Computed values

PBE0 run on 2H-gallium(II) sulfide finished: calculated minimum direct band gap = 3.431 eV; vs expt.: smallest direct gap = 3.05 eV
r2SCAN0 run on SrGaTlS₄ (space group P4/nbm) finished: calculated minimum direct band gap = 3.861 eV
PBEsol run on cesium oxide (space group Fm3̄m) finished: calculated minimum direct band gap = 1.835 eV; vs expt.: Cs2O (R-3m): smallest direct gap = 2.2 eV (powder, 4.2 K, optical absorption)
PBEsol0 run on orthorhombic BaSi2 (space group Pnma), -0.8% biaxial strain in the (010) plane finished: calculated minimum direct band gap = 2.000 eV; vs expt.: BaSi2 (Pnma): smallest direct gap = 1.39 eV (film, 500 nm, 295 K, direct absorption edge from photocurrent spectrum)
LDA run on In₂TaNbO₈ (space group P2), (010)-plane biaxial strain: -1.5% finished: calculated minimum direct band gap = 3.539 eV
RS-DDH run on MgCd3Se2Te2 (space group Amm2) finished: calculated minimum direct band gap = 1.803 eV
HSE06 run on barium titanate (space group R3̄), with the lattice vectors of BaZrO₃ finished: calculated minimum direct band gap = 5.193 eV; vs expt.: unstrained BaTiO3 (P4mm): smallest direct gap = 3.05 eV (298 K, optical absorption)
LDA run on RbAuSe (space group Cmcm) finished: calculated minimum direct band gap = 1.925 eV
GLLB-SC run on orthorhombic tridymite (silica) (space group C222₁), (100)-plane biaxial strain: +1% finished: calculated minimum direct band gap = 10.09 eV; vs expt.: unstrained SiO2 (P42/mnm): optical gap = 8.75 eV (single crystal, 290 K, optical absorption threshold)
DD-r2SCANH run on ZnSnTeO6 (space group P312), on the lattice of CdSnTeO6 finished: calculated minimum direct band gap = 4.217 eV
DD-PBE0 run on chalcopyrite CuGaTe2 (space group I-42d), -3% uniaxial strain along [110] finished: calculated minimum direct band gap = 0.805 eV; vs expt.: unstrained CuGaTe2 (chalcopyrite, I-42d): band gap = 1.24 eV
HSE06 run on chalcopyrite zinc tin nitride, +1% (001) biaxial strain, out-of-plane dimension fixed finished: calculated minimum direct band gap = 1.164 eV, strain-induced change in total energy = 2.655 meV atom⁻¹, average in-plane stress (tensile positive) = 3.090 GPa